Computed values

TaWMo2Si8 (Pmmm), -0.75% biaxial strain in the (100) plane
functional: r2SCAN
cell length a: 3.234 Å
unit-cell parameter b: 6.406 Å
cell length c: 7.844 Å
calculated density: 7.986 g cm⁻³
mean NN distance: 2.597 Å
min. Si–1NN distance: 2.558 Å

NaIF2 (R-3m, no. 166)
functional: SevenNet-0 (machine-learned potential)
remark: without LO-TO splitting
highest phonon wavenumber at q = 0 (without LO–TO splitting): 401 cm^-1

AlPS4 (aluminium thiophosphate) (I222, no. 23), +1.6% biaxial strain in the (001) plane
functional: LDA
strain energy: 2.256 meV atom⁻¹
average in-plane stress (σ_xx + σ_yy)/2 (tensile > 0): 1.001 GPa

AuIn4 (C2/m, no. 12), -1% biaxial strain in the (100) plane
functional: PET-OMAD-S (machine-learned potential)
V/N: 23.9 Å³/atom

TiSi3O8 (C2/m)
functional: LDA
m_h* (harmonic average over directions): 1.434 m_0

θ-aluminum(III) oxide (C2/m, no. 12), +4.5% shear strain between [010] and [100]
functional: AM05
m_h* (harmonic average over directions): 3.863 m_0
strain energy: 6.882 meV atom⁻¹
τ_shear: 5.162 GPa

WSnTe4 (P-6m2, no. 187)
functional: rev-vdW-DF2
formation energy from the elements: 0.03 eV per atom

B2CS (R3m), at 1.5 GPa
functional: PBEsol
lowest optical phonon frequency at Γ (imaginary shown as negative): 278.6 cm^-1

Ti4CN3 (Pmmm), -2% biaxial strain in the (010) plane
functional: GFN1-xTB (tight binding)
V/N: 9.1 Å³/atom

Ta3VB4 (Pm, no. 6)
functional: LAK
near-Fermi-level density of states (DOS, window half-width ≈ 0.2 eV): 0.213 states/eV per atom

AsGa2N3 (Imm2, no. 44)
functional: HSE06
remark: doubtful: the step to a band edge, which was taken from another method's bands, may not hold here
theoretical E_g^dir: 0.932 eV

SnAsGe2 (Pmm2)
functional: PBEsol
V/N: 20.8 Å³/atom

FeB-type YNi
functional: PBE
V/N: 20.3 Å³/atom
observed: volume = 20.34 Å³/atom (diffraction)

Sc2InAlN4 (P2/m, no. 10), -1% biaxial strain in the (001) plane
functional: LDA
theoretical E_g^dir: 1.324 eV

Li4Cu3FeF12 (P-1, no. 2)
functional: PBE+U
net spin moment: 0.35 μB per atom

CdMg5Sb4 (P-42m, no. 111)
functional: SevenNet-0 (machine-learned potential)
formation energy from the elements: -0.23 eV per atom

W2SeTe3 (P3m1, no. 156)
functional: PBE
remark: doubtful: it includes the strain energy of another functional's geometry
formation energy from the elements: -0.17 eV per atom

Nb2TiVO8 (Pmmm), +1.5% biaxial strain in the (001) plane
functional: MACE-MPA-0 (machine-learned potential)
V/N: 11.9 Å³/atom

Co7Cu3 (P3m1, no. 156)
functional: PET-OMat-S (machine-learned potential)
V/N: 11.1 Å³/atom

SbBN2 (P-6m2)
functional: LDA
formation energy from the elements: 1.25 eV per atom

TaPdGe (P4/nmm)
functional: PBE
V/N: 17.2 Å³/atom

PTaO4 (Cmmm, no. 65), +3% uniaxial strain along [010]
functional: PBEsol
remark: without LO-TO splitting
highest phonon wavenumber at q = 0 (without LO–TO splitting): 773 cm^-1

RbBr2I (P4/mmm)
functional: PBEsol
theoretical bandgap energy: 1.18 eV

Mg2InAl3O8 (Cm, no. 8), -2.4% biaxial strain in the (100) plane, other dimensions held
functional: PBEsol
m_h* (harmonic average over directions): 3.711 m_0
strain energy: 17.99 meV atom⁻¹
average in-plane stress (σ_xx + σ_yy)/2 (tensile > 0): -11.71 GPa

LaYV2O6 (P4/mmm, no. 123)
functional: PBE
net spin moment: 0.26 μB per atom

Mn (elemental manganese) (Im-3m, no. 229), at 9 GPa
functional: PBEsol
near-Fermi-level density of states (DOS, window half-width ≈ 0.2 eV): 1.948 states/eV per atom
⟨v_F⟩: 3.106 10⁵ m/s
degree of spin polarisation around E_F: 28.84 %
maximum local spin moment: 0.543 μB
observed: Mn (α, I-43m) at ambient pressure: ordered moment = 1.99 μB (for Mn, site II, noncollinear antiferromagnetic state, Freeman-Watson form factor, neutron diffraction)

NbVO5 (Cm, no. 8)
functional: r2SCAN
min. O–1NN distance: 1.583 Å
distance from oxygen to the furthest atom in its first coordination sphere: 2.168 Å

TaPO (C2/m)
functional: PBEsol
near-Fermi-level density of states (DOS, window half-width ≈ 0.4 eV): 0.333 states/eV per atom

HfSnS2Se2, 2D sheet
functional: LDA
work function φ: 6.22 eV

In2Ga2AsSb3 (Cm, no. 8), +1% biaxial strain in the (001) plane
functional: PBEsol
cell length a: 14.70 Å
unit-cell parameter b: 4.429 Å
cell length c: 7.551 Å
calculated density: 5.559 g cm⁻³
mean NN distance: 2.607 Å
min. Ga–1NN distance: 2.478 Å

FeWN2 (P-6m2, no. 187)
functional: r2SCAN
net spin moment: 0.00 μB per atom

Hg2STe (Cm, no. 8)
functional: LDA
remark: doubtful: it includes the strain energy of another functional's geometry
formation energy from the elements: -0.12 eV per atom